First-principles data

NaHBrI [Pm]; DFT (PBEsol); atomic volume 30 A^3/atom
Au2SnSb2 [R-3m, No. 166]; DFT (PBEsol); atomic volume 23 A^3/atom
CdHg4S4Se [R3m, No. 160]; DFT (PBEsol); atomic volume 26 A^3/atom
I2Br [C2, No. 5], uniaxially strained by +1% along [010]; vdW-DF-C09; atomic volume 37 A^3/atom
ordered Zn0.5Cd0.5Se [P4/mmm, No. 123]; PET-OMat-S (machine-learned potential); atomic volume 22 A^3/atom
BiTeS [C2/m, No. 12]; DFT-LDA; atomic volume 29 A^3/atom
KCu3Se2 [P-3m1, No. 164]; r2SCAN meta-GGA (remark: doubtful: two programs disagree under PBEsol); atomic volume 25 A^3/atom
ordered AgTe0.25S1.75 [P1, No. 1], (001) plane strained biaxially by +3.6%; PET-OMat-S (machine-learned potential); atomic volume 25 A^3/atom
RbYS2 [R3m, No. 160]; TM; atomic volume 27 A^3/atom; vs experiment: RbYS2 (R-3m): volume 26.95 Å³/atom (302 K, diffraction)
Ir2Co4AlGa5 [I4/mmm, No. 139]; r2SCAN meta-GGA; atomic volume 12 A^3/atom
SnTe [P63mc]; r2SCAN+rVV10; atomic volume 34 A^3/atom; vs experiment: SnTe (Fm-3m): volume 31.55 Å³/atom (diffraction)
BaIr2BP [I4mm, No. 107]; vdW-DF; atomic volume 20 A^3/atom
Cd2Hg2SSe3 [P3m1, No. 156]; MACE-MPA-0 (machine-learned potential); atomic volume 30 A^3/atom
Te [P3121]; r2SCAN meta-GGA; atomic volume 36 A^3/atom; vs experiment: volume 33.94 Å³/atom (diffraction)
Mg4CuAg3Sb4 [P-43m, No. 215]; r2SCAN meta-GGA; atomic volume 22 A^3/atom
4H-SiC, (0001) plane strained biaxially by -2.4%; r2SCAN meta-GGA; atomic volume 10 A^3/atom; vs experiment: unstrained SiC (27-layer polytype, R3m): volume 10.34 Å³/atom (diffraction)
ScIn2AlN4 [Cmmm, No. 65], under 4.5 GPa; OFR2; atomic volume 11 A^3/atom
Nb2AuC [R-3m]; MACE-MPA-0 (machine-learned potential); atomic volume 15 A^3/atom
antifluorite Li2Te [Fm-3m, No. 225], (001) plane strained biaxially by -0.5%; DFT (PBEsol); atomic volume 22 A^3/atom; vs experiment: unstrained Li2Te (Fm-3m): volume 22.93 Å³/atom (diffraction)
2H-AlP, under 1 GPa; PET-MAD-S 1.6 (machine-learned potential); atomic volume 20 A^3/atom
Zr2SSe2Te [P3m1, No. 156]; rVV10; atomic volume 27 A^3/atom
Y2RuPdZn [Imm2, No. 44]; PET-OMat-S (machine-learned potential); atomic volume 20 A^3/atom
La6N4SeS [C2/m]; DFT-LDA; atomic volume 20 A^3/atom
AlBP2 [Pmn21, No. 31], uniaxially strained by +2.25% along [100]; DFT (PBEsol); atomic volume 16 A^3/atom